DFT results

crystal & space group & case & theory & atomic volume [Å³ per atom] & lab value \\
\hline
tetragonal AlMo$_{4}$Ti$_{5}$ & P4/mmm, no. 123 & - & DFT (PBEsol) & 15 & - \\
monoclinic Cu$_{2}$GeSe$_{3}$ & Cc, no. 9 & uniaxial strain ε = -1% along [100] & PET-OMat-S (machine-learned potential) & 22 & unstrained Cu2GeSe3 (Cc): volume = 21.48 Å³/atom (293 K, diffraction) \\
monoclinic GaAuSTe & Cc, no. 9 & - & DFT (PBEsol) & 25 & - \\
hexagonal FeB & P-6m2, no. 187 & uniaxial strain ε = +1.5% along [1-100] & DFT (PBEsol) & 8 & unstrained FeB (Pnma): volume = 8.23 Å³/atom (300 K, diffraction) \\
rhombohedral WV$_{4}$C$_{4}$N & R-3m, no. 166 & - & HSEsol & 9 & - \\
SnTiH6 & Fm-3m & - & DFT-LDA & 13 & - \\
rhombohedral Cu$_{4}$BeS$_{5}$ & R3m, no. 160 & -0.5% equibiaxial strain in (11-20) & MACE-MPA-0 (machine-learned potential) & 17 & - \\
orthorhombic AlIn$_{3}$NP$_{3}$ & Amm2, no. 38 & - & GFN1-xTB (tight binding) & 23 & - \\
tetragonal ZrBaSe$_{3}$ & I4/mcm, no. 140 & - & r2SCAN meta-GGA & 28 & - \\
cubic Zn$_{2}$SiSe$_{4}$ & Fd-3m, no. 227 & - & WC & 21 & - \\
orthorhombic InY$_{3}$S$_{6}$ & Cmc2$_{1}$, no. 36 & uniaxial strain ε = -2.25% along [100] & DFT (PBEsol) & 22 & - \\
GaHfNaTe4 & Cm & - & SevenNet-0 (machine-learned potential) & 32 & - \\
trigonal MoCl$_{6}$ & P-31m, no. 162 & - & r2SCAN+D3(BJ) & 25 & - \\
cubic MnLa$_{3}$Mg & Pm-3m, no. 221 & - & DFT (PBEsol) & 29 & - \\
CaTiBr6 & R-3 & - & DFT (PBEsol) & 29 & - \\
monoclinic In$_{4}$Al$_{2}$Ca$_{3}$ & C2/m, no. 12 & - & PET-OMAD-S (machine-learned potential) & 24 & - \\
NiAg2CuSn4 & C2/m & - & r2SCAN meta-GGA & 20 & - \\
monoclinic MnCr$_{2}$ & C2/m, no. 12 & -1.5% equibiaxial strain in (010) & PET-OMat-S (machine-learned potential) & 11 & - \\
monoclinic Ag$_{2}$MgSiS$_{2}$TeSe & Cc, no. 9 & - & r2SCAN meta-GGA & 26 & - \\
cubic HgEu & Pm-3m, no. 221 & starting prototype: CsCl & PET-OMat-S (machine-learned potential) & 30 & volume = 29.21 Å³/atom (diffraction) \\
orthorhombic V$_{2}$Ni$_{4}$Ge$_{5}$ & Ibam, no. 72 & uniaxial strain ε = +1% along [100] & r2SCAN meta-GGA & 14 & - \\
Ag5NiSn2 & R3m & - & DFT (PBEsol) & 17 & - \\
V5PtC2 & Immm & - & r2SCAN meta-GGA & 11 & - \\
orthorhombic AgMgRbTe$_{2}$ & Cmme, no. 67 & - & DFT (PBEsol) & 33 & - \\
CrAl & Fd-3m & +3% biaxial strain in the (110) plane & DFT-LDA & 12 & - \\
tetragonal InMn$_{2}$Ge & P4/mmm, no. 123 & - & PET-OMat-S (machine-learned potential) & 15 & - \\
rhombohedral V$_{2}$Nb$_{5}$ & R-3m, no. 166 & - & r2SCAN meta-GGA & 17 & - \\
trigonal WMnBaO$_{6}$ & P312, no. 149 & - & DFT (PBEsol) & 14 & - \\
orthorhombic VNbO$_{4}$ & Pmc2$_{1}$, no. 26 & - & r2SCAN-L & 12 & - \\
orthorhombic CdF$_{2}$ & Pnma, no. 62 & +3% equibiaxial strain in (010) & SevenNet-l3i5+D3(BJ) (machine-learned potential) & 13 & unstrained CdF2 (Fm-3m): volume = 13.03 Å³/atom (diffraction) \\
V2CrRuN4 & P3m1 & -1.2% uniaxial strain along [1-100] & r2SCAN meta-GGA & 9 & - \\
orthorhombic SnSc$_{2}$Se & Cmcm, no. 63 & - & r2SCAN meta-GGA & 22 & - \\